SnZnSc (0 1 0) [Pnma, orthorhombic], 4.3-Å-thick slab
functional: r2SCAN
computed electronic band gap: 0.00 eV

CuBa$_{2}$O$_{3}$ [Immm, orthorhombic], Mo replacing Cu (MoCu), 1 out of 5
functional: LDA
density of states within about 0.4 eV of the Fermi energy: 0.179 states/eV per atom

TlBaAs (11-20) [P3m1, trigonal], 6.9-Å-thick slab
functional: LDA
remark: doubtful: it includes the strain energy of another functional's geometry
γ$_{surf}$: 0.60 J/m^2

TaKO$_{3}$ [Amm2, orthorhombic]
functional: HSE06
average volume per atom: 12.7 Å^3/atom
lab value: TaKO3 (Pm-3m): volume 12.69 Å³/atom (298 K, diffraction)

1T-VTe$_{2}$ [P-3m1, trigonal], Ta replacing vanadium (Ta$_{V}$), 1 out of 9
functional: HISS
largest local magnetic moment (spin contribution): 2.024 μB

ordered In$_{0.25}$Ga$_{0.25}$Al$_{0.5}$P [Pmm2, orthorhombic], neutral Al self-interstitial (Al$_{i}$), 64-atom supercell, referenced to the pure elements
functional: r2SCAN+D3(BJ)-ATM
remark: doubtful
defect formation energy: 3.20 eV

Cd$_{8}$O$_{2}$Se$_{5}$S [P1, triclinic]
functional: HSE06
density: 5.669 g cm⁻³
average distance from each atom to its closest neighbor: 2.376 Å
length of lattice vector a: 6.713 Å
unit-cell edge length b: 7.162 Å
cell parameter along the c axis: 8.275 Å
mean bond length at the S site for 4-fold coordination: 2.559 Å

ordered Cd$_{0.5}$Hg$_{0.5}$S$_{0.25}$Te$_{0.75}$ (11-20) [R3m, rhombohedral], 6.7-Å-thick slab
functional: PBEsol
E$_{vac}$ − E$_{VBM}$: 5.22 eV

Ta2CrPd9 [P4/mmm], neutral Pd vacancy (site 2 of 4), 24-atom cell
functional: vdW-DF-C09
density of states within about 0.4 eV of the Fermi energy: 0.575 states/eV per atom
DOS spin polarization near E$_{F}$: 38.02 %
net spin magnetic moment per cell: 8.194 μB
largest local magnetic moment (spin contribution): 3.669 μB

Zn$_{2}$Pd$_{5}$La$_{2}$ [P4/mmm, tetragonal]
functional: SG4
density of states within about 0.4 eV of the Fermi energy: 0.434 states/eV per atom

BiSc$_{2}$S [R-3m, rhombohedral], Cl replacing S (ClS), 1 out of 7
functional: r2SCAN
ΔE$_{sub}$: 1.34 eV

RuMnLaP$_{2}$ (1 0 0) [I-4m2, tetragonal], 4.0-Å-thick slab
functional: PBEsol+SOC
density of states within about 0.2 eV of the Fermi energy: 0.577 states/eV per atom
largest local magnetic moment (spin contribution): 2.007 μB
maximum magnitude of the site-projected orbital moment: 0.020 μB

ordered InTe$_{0.4}$Se$_{0.4}$S$_{0.2}$ (11-20) [R3m, rhombohedral], 8.3-Å-thick slab
functional: optB88-vdW
E$_{vac}$ − E$_{F}$: 4.56 eV

La2PdCu [Amm2]
functional: PET-OMat-S (machine-learned potential)
ΔE$_{f}$: -0.50 eV/atom

YLaO$_{3}$ [P3m1, trigonal], neutral La vacancy (VLa), 30 atoms per supercell
functional: r2SCAN
net spin magnetic moment per cell: 2.998 μB
largest local magnetic moment (spin contribution): 0.262 μB

ordered Ta$_{0.8}$Nb$_{0.2}$ (0 0 1) [I4/m, tetragonal], 9.8-Å-thick slab
functional: HISS
density of states within about 0.2 eV of the Fermi energy: 0.651 states/eV per atom

GaZnTi [P-6m2, hexagonal]
functional: r2SCAN
length of lattice vector a: 4.199 Å
cell parameter along the c axis: 2.959 Å

FrSeO$_{2}$F (0 1 0) [P2$_{1}$/m, monoclinic], 16.5-Å-thick slab
functional: sX-LDA
computed electronic band gap: 4.83 eV

SbGaTe$_{3}$ [P2$_{1}$/m, monoclinic], 2D slab, 2-layer stack
functional: HSE06+D3
cleaving energy: 0.20 J/m^2

ordered Ga$_{0.2}$Al$_{0.8}$N (1 1 0) [I4/m, tetragonal], 13.7-Å-thick slab
functional: LDA
computed minimum direct energy gap: 2.650 eV

CsCNSe (0 1 0) [Pnma, orthorhombic], 12.7-Å-thick slab
functional: EV93
conduction band minimum below the vacuum level: 1.28 eV

InAs, B replacing In (BIn), 12.5% B substitution
functional: r2SCAN
length of lattice vector a: 5.956 Å
average nearest-neighbor distance at the 4-coordinate dopant site: 2.247 Å
ΔV$_{atom}$/V$_{atom}$: -7.298 %

half-Heusler CoNbGe
functional: PBEsol
average volume per atom: 15.0 Å^3/atom

NbMoSi [Pnma], neutral Si vacancy, 24-atom cell, from the pure elements
functional: HSE06
remark: doubtful: it includes the strain energy of another functional's geometry
defect formation energy: 3.37 eV

CuCo$_{3}$ (11-20) [R-3m, rhombohedral], 7.4-Å-thick slab
functional: r2SCAN
average distance from each atom to its closest neighbor: 2.372 Å
slab thickness between the outermost nuclei: 6.131 Å
minimum interatomic distance: 2.327 Å

Sr4Mg4GaSiSn2 [Pm]
functional: HSE06
computed electronic band gap: 0.00 eV

Al$_{5}$NiCoTi$_{4}$ [Pm, monoclinic]
functional: MACE-MPA-0 (machine-learned potential)
B$_{0}$: 119 GPa

TeSe2 [R-3m], sheet, 3 layers
functional: PBEsol+D3(BJ)
E$_{vac}$ − E$_{VBM}$: 5.57 eV

PtCr$_{3}$N [Pm-3m, cubic], B replacing N (BN), 1 out of 8
functional: PBEsol+DMFT
maximum PM-phase persistent d-shell moment: 0.848 μB
maximum equal-time d-shell moment: 2.210 μB

YScAl2N4 [R3m]
functional: vdW-DF3-opt1
remark: doubtful: it includes the strain energy of another functional's geometry
ΔE$_{f}$: -1.63 eV/atom

BaCaAg2Zn2 [P-3m1], (11-20) surface, 7.0 Å film
functional: HSEsol+SOC
remark: doubtful: it includes the strain energy of another functional's geometry
γ$_{surf}$: 0.75 J/m^2

SnCu$_{2}$Sc$_{2}$ (1 0 1) [P4/mbm, tetragonal], 4.7-Å-thick slab
functional: HSE06
remark: doubtful: it includes the strain energy of another functional's geometry
γ$_{surf}$: 1.47 J/m^2